At the BLYP level, NiSnN2 (P3m1) shows a calculated band gap of 0.00 eV. According to HSE06@PBE, HfGeO4 (P-4m2) (P = 5 GPa) has a calculated band gap of 2.72 eV. At the GW (G₀W₀@PBE) level, LaAlO3 (P3m1) (constrained to the LaScO3 lattice) shows a calculated band gap of 2.90 eV. When unstrained LaAlO3 (R-3c) is measured, the band gap is 5.6 eV (single crystal, optical measurement). According to revPBE, PtCoO2 (R-3m) has a calculated band gap of 0.00 eV. Measurements on PtCoO2 (R-3m) find a band gap of 0 eV (delafossite 3R, metallic, no gap). At the WC level, Zn2CdGa2GeO8 (Cm) (-1.5% [010] uniaxial strain) shows a calculated band gap of 0.52 eV. According to DFT (LDA), theta-Al2O3 (C2/m) ((001) in-plane biaxial strain of +1.6%) has a calculated band gap of 4.37 eV. Experiment gives unstrained Al2O3 (θ, C2/m) a band gap of 7.4 eV. According to hybrid DFT (HSE06), HfO2 (Pa-3) has a calculated band gap of 5.54 eV. As measured, HfO2 (phase not stated) has a band gap of 5.68 eV. At the DFT (r2SCAN) level, VW4Ge3Si7 (Cm) ((100) in-plane biaxial strain of -3.6%) shows a calculated band gap of 0.00 eV. At the DFT-PBE level, Sr2WO5 (Pnma) ((001) in-plane biaxial strain of +3%) shows a calculated band gap of 2.92 eV. Experiment gives unstrained Sr2WO5 (Pna21) a band gap of 4.0 eV (powder, UV-vis diffuse reflectance). At the WC level, LuInGa2O6 (P-3m1) ((0001) in-plane biaxial strain of -2%) shows a calculated band gap of 1.79 eV. According to RPBE, Sc2InN3 (Immm) ((001)-plane biaxial strain: +2.4%, cell clamped out of plane) has a calculated band gap of 1.14 eV. According to DFT-PBEsol, TiSiC2 (P3m1) has a calculated band gap of 1.04 eV.